First-principles data

Task: estimate the r²SCAN result for a (102) slab of CuLiPd (space group P4mm).
Answer: surface energy per unit area 1.29 J m-2

Task: estimate the r²SCAN result for Au2BaIn2 (space group Pnma).
Answer: volume per atom 26.2 Å³/atom
Experimentally, it has a volume of 25.51 Å³/atom (293 K, diffraction).

Q: What does derived from HSE06, and from the study of doping limits (r2SCAN, against HSE06's band edges) give for O4Sr5 (space group I4/m)?
A: The width of the Fermi-level window between the doping limits is 0.61 eV.

Q: What does r2SCAN+rVV10 give for the (010) surface of Zn3TeSe2 (space group Cc)?
A: The surface energy per unit area is 0.47 J m-2.

Task: estimate the r2SCAN+rVV10 result for BiSb2Te3 (space group P-3m1).
Answer: total magnetic moment per atom 0.00 μB per atom

Q: What does r²SCAN give for Fe3GaNi4 (space group I4/mmm)?
A: The transport spin polarization (negative if minority spins dominate) is 55 %, the smallest unscreened plasma frequency for any polarisation direction is 4.70 eV, the highest Drude plasma frequency along any direction is 4.82 eV, the electron mean free path–resistivity product λρ_0 is 12.3 10⁻¹⁶ Ω m², the product of bulk resistivity and mean free path along the most favourable axis is 12.1 10⁻¹⁶ Ω m² and the ρλ along the worst axis is 12.4 10⁻¹⁶ Ω m².

Q: What does r2SCAN+rVV10 give for a (10-1) slab of BiNa3O4 (space group P2/c)?
A: The semilocal EA is 3.93 eV and the ionisation energy I at the semilocal level is 5.60 eV.

Q: What does r²SCAN give for a (101) slab of D8m pentatungsten trisilicide?
A: The electron work function is 4.66 eV.